First-principles data

Crystal & Symmetry & System & measured & Theory & Remark & Result \\
\hline
In5GaP4As2 & P1 & neutral As vacancy (next to 4 In), pure-element reservoirs, 24-atom supercell & - & PBEsol & - & formation energy 2.24 eV \\
Mg3LiAu2 & P-3m1 & - & - & WC & doubtful: it includes the strain energy of another functional's geometry & formation energy -0.54 eV/atom \\
InGa2AlAs4 & R3m & neutral Ga interstitial, 32-atom cell, from the pure elements & - & PBE+D3(BJ) & doubtful: it includes the strain energy of another functional's geometry & formation energy 1.95 eV \\
(11-20)-oriented HfAl surface & P-6m2 & 9.2 Å slab & - & PBEsol & doubtful: it includes the strain energy of another functional's geometry & surface energy 1.61 J/m2 \\
Zn2SnGeO6 & C2/m & - & - & LDA & - & volume 11.2 Å³/atom \\
magnesia (MgO) & - & (110) surface plane, 6.0 Å slab & bulk MgO (Fm-3m): band gap = 7.83 eV & HSE06@PBE & - & computed smallest direct gap 3.603 eV \\
manganese diboride (MnB2) & P6/mmm & - & volume = 7.92 Å³/atom (diffraction) & PBE & not the ground state & volume 7.5 Å³/atom \\
Ti2N2ClBr & Pmm2 & sheet, 1 layer & - & PET-MAD-S 1.6+D3(BJ) (machine-learned potential) & - & cleavage energy 0.29 J/m2 \\
In2SeS & - & 2D sheet & - & PBE & doubtful & ionization energy 6.03 eV \\
aluminum arsenide (AlAs) & - & (110) surface plane, 10.0 Å slab & bulk AlAs (cubic, F-43m): band gap = 2.16 eV (indirect) & HSE06@PBE & - & computed band gap 1.37 eV \\
CuPt-ordered GaAlAs2 & R3m & - & - & HSE06@PBE & - & computed widest gap near the Fermi level 1.533 eV; computed gap between filled and empty levels 1.533 eV \\
(010)-oriented TiRe surface & Cmmm & 18.2 Å slab & - & PBE & - & mean distance to the nearest neighbour 2.652 Å; distance between the film's outermost nuclei 16.14 Å; shortest distance between two atoms 2.625 Å \\
(110)-oriented FeCoO2 surface & P4/mmm & 4.2 Å slab & - & revPBE & not the ground state & net magnetic moment 1.75 μB/atom \\
Al3Ga2P3As2 & Cm & - & - & r2SCAN & - & hole mass (harmonic mean over directions) 0.268 m_e \\
(111)-oriented AuCu3-type YIn3 surface & Pm-3m & 10.5 Å slab & - & r2SCAN & - & work function 4.03 eV \\
Ru & Fm-3m & (001) surface, 13.2 Å film & - & LDA & - & density of states within about 0.2 eV of the Fermi level 1.332 states/eV per atom \\
(001)-oriented Hf2TaC3 surface & Immm & 14.5 Å slab & - & rev-vdW-DF2 & - & surface energy 3.77 J/m2 \\
WMoS3Se & Cm & 2D sheet, 2 monolayers & - & rev-vdW-DF2 & doubtful & mean electron effective mass 0.80 m_e \\
HfGeO4 & I41/a & - & - & MACE-MPA-0 (machine-learned potential) & - & formation energy -2.78 eV/atom \\
Al2TeSe & P-6m2 & - & - & LDA & - & formation energy -0.47 eV/atom \\
BiSbS3 & R3m & sheet, 2 layers & - & GLLB-SC & - & computed band gap 1.24 eV \\
CuS2 & Pa-3 & (001) surface, 11.4 Å film & - & PET-OMat-S (machine-learned potential) & - & surface energy 0.15 J/m2 \\
(001)-oriented CoNiGeSi surface & P2_1/m & 17.5 Å slab & - & LDA & doubtful: it includes the strain energy of another functional's geometry & surface energy 2.05 J/m2 \\
SnGeSi2O8 & Immm & - & - & PBEsol & - & mean electron effective mass 0.30 m_e \\